crystal; space group; case; theory; remark; result; observed
Fe3Sn4; C2/m; (100) surface; RPBE; -; surface energy γ 0.9 J m-2; -
CuCoP2O7; P1; -; r2SCAN+U; -; "calculated density 4.08 g/cm³; E_hull (compound itself excluded from the hull) 25 meV per atom"; -
Sc3SnTe2; Immm; -; r2SCAN+rVV10; -; ΔHf -1.2 eV per atom; -
GaSiSe; R-3m; -; r2SCAN+rVV10; -; ΔHf -0.4 eV per atom; -
TbPdGe; Pnma; (210) surface plane; DFT-r2SCAN; -; surface energy γ 1.3 J m-2; -
A15 Mo3Pt; -; (100) surface plane; r2SCAN+rVV10; -; E_vac − EF 4.5 eV; -
Hg8Cd15PdSe16S8; P1; -; r2SCAN+rVV10; -; net spin moment 0.0 μB per atom; -
K3BiAs6Se12; P-3; -; DFT-HSE06; -; "theoretical minimum direct band gap 2.14 eV; theoretical band gap in the presence of spin-orbit coupling 1.88 eV"; -
G-phase Ti6Ni16Ge7; -; -; DFT-r2SCAN; -; net spin moment 0.0 μB per atom; -
Fe5Ni6Si; Pmmm; -; DFT-r2SCAN; -; "average surface energy γ_avg of the Wulff particle 2.28 J m-2; ECS flatness 1.05; Wulff shape elongation 1.007; Wulff crystal sphericity 0.94; energy of formation of a 5 nm nanocrystal 0.027 eV per atom"; -
Au8Sn3; R-3c; (0001) surface plane; DFT-r2SCAN; perhaps lowered by a distortion; surface energy γ 0.4 J m-2; -
Tl2CaSe2; R-3m; -; r2SCAN+rVV10; -; ΔHf -1.2 eV per atom; -
Zr4PdSi; P4/mcc; (100) surface; DFT-r2SCAN; -; surface energy γ 1.9 J m-2; -
YSeCl; Pmmn; -; DFT-r2SCAN; -; "calculated density 3.78 g/cm³; E_hull (compound itself excluded from the hull) -1 meV per atom; E_coh 5.04 eV per atom"; -
Sr2CeO4; Pbam; -; the study of doping limits (r2SCAN, against HSE06's band edges); -; "EC − EF at the n-type doping limit 0.00 eV; E_pin(p-type) − E_VBM 1.18 eV"; -
Ga15Mo8AsO48; Fmm2; -; r2SCANh; the magnetic order is undecided; net spin moment 0.0 μB per atom; -
Pb3Bi2S6; C2/m; -; r2SCAN+rVV10; -; "hydrogenic donor binding energy 0.9 meV; donor Bohr radius 92.2 Å; static permittivity εs in the screened Coulomb potential of a point charge 86.3"; -
BaSrZr2O6; P4/mmm; -; G₀W₀@r2SCAN, before the exciton; -; theoretical QP gap Eg (G₀W₀, no e–h interaction) 5.37 eV; -
CaZr3O; Cmcm; -; DFT-r2SCAN; -; "G-modulus 43 GPa; tensile modulus 108 GPa"; -
Pt2TiSi; P63/mmc; -; DFT-r2SCAN; -; "G-modulus 68 GPa; tensile modulus 184 GPa"; -
stannous telluride; Pnma; -; optB86b-vdW; -; atomic volume 32 Å^3/atom; SnTe (Fm-3m): volume = 31.45 Å³/atom (diffraction)
Sr2CuF6; Cmce; (111) surface plane; r2SCAN+U+rVV10; -; surface energy γ 0.8 J m-2; -
nickel(II) pyrovanadate; P21/c; -; DFT-r2SCAN; -; "calculated density 4.48 g/cm³; E_hull (compound itself excluded from the hull) -6 meV per atom; E_coh 5.59 eV per atom"; -
GGG (GGG); -; -; DFT-HSE06; -; "calculated density 7.09 g/cm³; E_hull (compound itself excluded from the hull) -50 meV per atom"; density = 7.08 g/cm³ (garnet)
HfVO4; C2/m; -; DFT-HSE06; the magnetic order is undecided; "highest magnetic moment on any atom 0.72 μ_B; Js 0.00 T; energy of the lowest non-ferromagnetic order relative to the ferromagnetic state 0.0 meV per magnetic atom"; -
Th2Si3; P6/mmm; -; DFT-r2SCAN; -; ΔHf -0.7 eV per atom; -
nordenskiöldine (CaSn(BO3)2); -; (01-12) surface plane; HSE06, as a correction to r2SCAN; about 0.9 eV less on a face of like energy; "E_vac − EC (HSE06) 2.96 eV; HSE06 ionization potential of the most stable surface 8.87 eV"; -
fergusonite lutetium orthotantalate; C2/c; (010) surface plane; DFT-r2SCAN; -; "E_ads(H2O) on a metal or metalloid ion -0.98 eV; E_ads(NH3) on a metal or metalloid ion -1.03 eV; E_ads(H2O) − E_ads(NH3) on a metal or metalloid ion 0.05 eV"; -
SrAu2Al3; C2/m; -; DFT-r2SCAN; -; atomic volume 20 Å^3/atom; -
wurtzite-stannite Cu2CdSiSe4; -; S interstitial (S_i); the study of a defect (r2SCAN, against HSE06's band edges); -; "defect formation enthalpy at mid-gap EF under the growth conditions most favourable to the defect 2.53 eV; interstitial E_f at EF = Eg/2 (elemental chemical potential) 1.60 eV"; -
cesium tetrafluorooxovanadate(V); Pnma; (110) surface plane; DFT-r2SCAN; perhaps lowered by a distortion; surface energy γ 0.2 J m-2; -
Zr2Zn2In; Cmmm; (041) surface; DFT-r2SCAN; -; E_vac − EF 4.1 eV; -